When NbNi₂ (Immm) is calculated with SOGGA, the transverse speed of sound in a polycrystal is 2.774 km/s and the elastic Debye temperature is 400.4 K.

We ran DFT (r2SCAN) on AgHF2 (P63/mmc) (remark: doubtful: two programs disagree under PBEsol) and found that its transverse speed of sound in a polycrystal is 0.667 km/s and its elastic Debye temperature is 94.18 K.

When UPS (P4/nmm) is calculated with DFT (PBEsol), the transverse speed of sound in a polycrystal is 2.718 km/s and the elastic Debye temperature is 343.8 K. In the lab, it shows a Debye temperature of 267 K (single crystal, calorimetric, low-temperature heat capacity).

When PtSbSe (Pmn2₁) is calculated with DFT (PBEsol), the transverse speed of sound in a polycrystal is 1.804 km/s and the elastic Debye temperature is 215.9 K.

When FeMg6Ge2 (P-62m) is calculated with DFT (PBEsol), the transverse speed of sound in a polycrystal is 2.997 km/s and the elastic Debye temperature is 376.3 K.

When Mn₃Fe₃PdNi (Cmcm) is calculated with MACE-MPA-0 (machine-learned potential), the transverse speed of sound in a polycrystal is 2.462 km/s and the elastic Debye temperature is 352.4 K.

We ran DFT (PBEsol) on CaCu₂Zn₃O₆ (P31m) and found that its transverse speed of sound in a polycrystal is 2.007 km/s and its elastic Debye temperature is 293.8 K.

When Ir₃Co₄ (R3m) is calculated with DFT (PBEsol), the transverse speed of sound in a polycrystal is 3.224 km/s and the elastic Debye temperature is 462.5 K.

We ran DFT (r2SCAN) on SiGe₂ (C222₁) and found that its transverse speed of sound in a polycrystal is 3.550 km/s and its elastic Debye temperature is 428.9 K.

We ran PET-OMat-S (machine-learned potential) on MgCu₂In₂S₅ (Cc) and found that its transverse speed of sound in a polycrystal is 2.405 km/s and its elastic Debye temperature is 286.6 K.

We ran DFT (r2SCAN) on UZn₂P₂O₁₀ (C2/m) and found that its transverse speed of sound in a polycrystal is 2.745 km/s and its elastic Debye temperature is 391.2 K.

We ran MACE-MPA-0 (machine-learned potential) on K₂Ag₂TiS₄ (P1) and found that its transverse speed of sound in a polycrystal is 1.461 km/s and its elastic Debye temperature is 161.9 K.